DFT results

- intermetallic Ta3Ir5 (space group Cmmm): TASK electronic DOS in a window of about ±0.4 eV centered on the Fermi energy 0.589 states/eV per atom
- NiAs-type AlP (space group P63/mmc), S substituting for P, 1 in 24: optB86b-vdW electronic DOS in a window of about ±0.4 eV centered on the Fermi energy 0.121 states/eV per atom
- Rb2TlBr3 (rubidium thallium bromide) (space group Immm): AM05 (remark: doubtful) directional harmonic mean hole mass ⟨1/m_h*⟩⁻¹ 1.164 mₑ
- Hf2SnSb3 (hafnium tin antimonide) (space group P-4m2), neutral vacant Sn site (Va_Sn), 24-atom cell: HSE06 electronic DOS in a window of about ±0.4 eV centered on the Fermi energy 0.293 states/eV per atom
- intermetallic MnCoZn2 (space group P4mm), Li at the Zn position (Li_Zn) (next to 4 Co and 8 Zn), 1 in 16: SOGGA electronic DOS in a window of about ±0.4 eV centered on the Fermi energy 0.762 states/eV per atom, spin polarisation of the electronic states near the Fermi level -25.41 %, total spin magnetic moment of the cell 5.614 Bohr magnetons, maximum spin magnetic moment on a single atom 3.006 Bohr magnetons
- Hf3N4 (space group C2/m), (001) surface, 10.8 Å film: r2SCAN theoretical energy gap 2.07 eV [experiment: bulk Hf3N4 (I-43d): band gap = 2.05 eV (soft X-ray absorption and emission spectroscopy)]
- V4CP2N (space group P-3m1), neutral N on the P site (N_P), 32-atom cell: HSE06 electronic DOS in a window of about ±0.4 eV centered on the Fermi energy 0.416 states/eV per atom
- intermetallic Zr3Pt5 (space group P4/mmm), Y at the Zr position (Y_Zr) (14-fold site), 1 in 12: PBEsol electronic DOS in a window of about ±0.4 eV centered on the Fermi energy 0.477 states/eV per atom
- Ti4Fe2As3 (space group Amm2), (010) surface, 16.6 Å film: r2SCAN (remark: doubtful) total magnetic moment per atom 0.43 μB/atom
- BaCdOPo (space group P63mc), (11-20) surface, 4.5 Å film: r2SCAN+D4 E_vac − E_CBM 2.30 eV
- D022 Al3Ta (space group I4/mmm), Sb at the Ta position (Sb_Ta), 1 in 9: OFR2 (remark: doubtful: it includes the strain energy of another functional's geometry) substitution energy E_sub 4.45 eV
- YMnPdSi2 (space group I-4m2): PBEsol frequency of the lowest Γ-point optical mode (negative values denote imaginary frequencies) 150.1 1/cm